Calculated properties

Within GGA-PBEsol, CsPuCO5 [P63/mmc] is found to have an average volume per atom of 17 A^3/atom.
Ga3AlN2Sb2 [Pm] was studied in PET-OMat-S (machine-learned potential), where its average volume per atom equals 19 A^3/atom.
Ag2CdSiSe2Te2 [Cm] was studied in r²SCAN, where its E_f equals -0.3 eV atom⁻¹.
Mn2Ag5Ga [P2/m] was studied in GGA-PBEsol, where its average volume per atom equals 16 A^3/atom.
Within GGA-PBEsol, V5Ta [P-62m] is found to have an average volume per atom of 14 A^3/atom.
Within r²SCAN, InPS3Se [P1] (remark: doubtful) is found to have an electron effective mass m* of 1.10 m_0.
Within QSGW, La2AlInO6 [R-3] is found to have a theoretical electronic band gap of 7.1 eV.
InBPAs [Pmn21] was studied in MACE-MPA-0 (machine-learned potential), where its bulk modulus B0 equals 64 GPa.
Within r2SCAN+D3(BJ), Zr3S3Se2Te [P3m1] (-1.6% biaxial strain parallel to (0001)) is found to have an average volume per atom of 24 A^3/atom.
NaAg2ScCl6 [R3] was studied in GGA-PBEsol, where its average volume per atom equals 23 A^3/atom.
Within HSE, CsCl-type magnesium oxide is found to have an average volume per atom of 9 A^3/atom. In the lab, MgO (Fm-3m) shows a volume of 9.33 Å³/atom (diffraction).
B2ClBr5 [Pm] (at 4 GPa) was studied in rev-vdW-DF2, where its average volume per atom equals 23 A^3/atom.